DFT results

[optB86b-vdW] rhombohedral Cd2Pb2ZnSe5 [R3m] (remark: doubtful: it includes the strain energy of another functional's geometry): E_f = -0.45 eV/atom
[r2SCAN-L] tetragonal Sr2CaLaIr [P4/mmm]: E_f = -0.27 eV/atom
[DFT (PBEsol)] Zn2SSe [P-4m2], at 4.5 GPa (remark: doubtful: the pseudopotential, basis or grid may have caused an error): lowest ω_opt(Γ) (< 0 if imaginary) = 53.23 cm^-1
[vdW-DF3-opt1] trigonal TiPt2SSe5 [P3m1]: average DOS within approximately ±0.2 eV of the Fermi level = 0.231 states/eV per atom
[r2SCAN meta-GGA] β-NaFeO2-type MgSiN2, -0.8% isotropic strain within the (001) plane (remark: without LO-TO splitting): highest Γ-point phonon frequency = 974 cm^-1 [experiment: unstrained MgSiN2 (wurtzite-derived orthorhombic, Pna21): highest zone-centre phonon = 1026 cm⁻¹ (powder, Raman)]
[PET-OMAD-S (machine-learned potential)] orthorhombic TiMo2TaSi4 [Pmm2], -3% axial strain in the [010] direction: cell volume per atom = 14.6 A^3/atom
[TM] VPt5 [P4/mmm]: cell volume per atom = 14.7 A^3/atom
[r2SCAN meta-GGA] cubic CdSn [Pm-3m], fixed InSn cell: average DOS within approximately ±0.2 eV of the Fermi level = 0.493 states/eV per atom, Fermi velocity averaged over the Fermi surface = 12.21 10⁵ m/s
[MACE-MPA-0 (machine-learned potential)] orthorhombic CoB [Pnma], +3% biaxial strain parallel to (010), zero out-of-plane strain (remark: without LO-TO splitting): highest Γ-point phonon frequency = 631 cm^-1
[M06-SX] BeCd2Se3 [P3m1]: computed minimum direct band gap = 1.999 eV
[HSE06 hybrid DFT] orthorhombic Ba2CdAs2 [Cmc2_1]: cell volume per atom = 32.8 A^3/atom [experiment: volume = 32.18 Å³/atom (150 K, diffraction)]
[PBEsol+SOC] V2FePd5 [I4/mmm], on the lattice of Co2FePd5: magnetization M = 0.47 μB/atom
[r2SCAN meta-GGA] trigonal KIrS2 [P-3m1]: cell volume per atom = 20.3 A^3/atom
[DFT (PBEsol)] orthorhombic YGe3 [Cmcm], +2% strain along [010], no Poisson relaxation: average DOS within approximately ±0.2 eV of the Fermi level = 0.305 states/eV per atom, E_strain = 3.541 meV atom⁻¹, uniaxial stress (tension positive) = 2.778 GPa
[WC] rhombohedral KLaSe2 [R-3m], fixed RbLaSe2 cell: computed minimum direct band gap = 2.551 eV
[PBEsol+D3(BJ)] CaSe2 [C2/m] (remark: doubtful: it includes the strain energy of another functional's geometry): E_f = -1.18 eV/atom